* InGaSe2 (Cc): GGA-PBEsol V/N 25.9 Å3/atom
* TaTi3C2 (P-3m1): r²SCAN V/N 13.3 Å3/atom
* SnMgSe2 (P63mc): rVV10 V/N 29.3 Å3/atom
* MgTi4SnC2 (P-6m2): PET-OMat-S (machine-learned potential) V/N 15.3 Å3/atom
* Pb2ZnSSe2 (P-3m1): HSE V/N 24.7 Å3/atom
* ZnCdP4 (Pc): BEEF-vdW V/N 22.2 Å3/atom
* Li6YLuAs4 (C2/m), +3% (100) biaxial strain: PET-OMat-S (machine-learned potential) V/N 18.1 Å3/atom
* PdNi2Sn4 (R-3m), at 12 GPa: MACE-MPA-0 (machine-learned potential) V/N 17.9 Å3/atom
* Cs2Ag2HfS4 (C222): HSE V/N 30.1 Å3/atom
* BeTe (F-43m), +1% uniaxial deformation along [001]: PET-MAD-S 1.6 (machine-learned potential) V/N 22.8 Å3/atom
* Ru3Mo3Al2 (R32): rev-vdW-DF2 V/N 14.7 Å3/atom
* GaAl2N2As (I-4m2): LDA V/N 13.8 Å3/atom
* YNiLiSi2 (I-4m2): mBEEF V/N 15.4 Å3/atom
* TiW2Ru5Al2 (P4/mmm): GGA-PBEsol V/N 13.9 Å3/atom
* NaGeCl3 (R3c), +0.75% (0001) biaxial strain: GAM V/N 30.6 Å3/atom
* Ti4TaCo5 (P4/mmm): SevenNet-0 (machine-learned potential) V/N 13.4 Å3/atom
* PbCl4 (C2/c), external pressure of 1.5 GPa: LDA+SOC V/N 24.6 Å3/atom [expt.: PbCl4 (C2/c) at ambient pressure: volume 30.40 Å³/atom (150 K, diffraction)]
* In2GaAl2Sb5 (R3m): PET-OMat-S (machine-learned potential) V/N 32.6 Å3/atom
* Ti3InSi2 (P4/mmm): GGA-PBEsol V/N 15.5 Å3/atom
* Rb2HgZnF6 (Fm-3m): PBEsol+D3 V/N 15.9 Å3/atom
* CdZnIn4O8 (F-43m): LDA V/N 13.1 Å3/atom
* Sn2GeS3Se3 (P3m1): rVV10 V/N 24.4 Å3/atom
* CoIr3Ge4 (Pm): HSE (remark: doubtful: it relaxed to a cell whose proportions differ from the given one's by over 8%) V/N 14.6 Å3/atom
* AgYAl4 (Immm): SevenNet-l3i5 (machine-learned potential) (remark: doubtful: it relaxed to a cell whose proportions differ from the given one's by over 8%) V/N 20.0 Å3/atom
* ScAl2CNO (R-3m), +1.5% uniaxial deformation along [11-20]: HSE V/N 11.2 Å3/atom
* PtSiGe (Pmn21): TPSS V/N 16.9 Å3/atom
* rhombohedral InSe: r²SCAN+D4 V/N 29.8 Å3/atom
* Ti2NbZn (Cmmm): SG4 V/N 16.0 Å3/atom
* HgZn3Se3Te (R3m): r²SCAN+rVV10 V/N 25.3 Å3/atom
* Sc2SiGeSe6 (R3), -4.5% (0001) biaxial strain: HSE06+D3(BJ) V/N 21.7 Å3/atom
* WAl5 (R32), +1.2% uniaxial deformation along [1-100]: GGA-PBEsol V/N 15.3 Å3/atom
* CsCuClI (Cmcm): GGA-PBEsol V/N 31.8 Å3/atom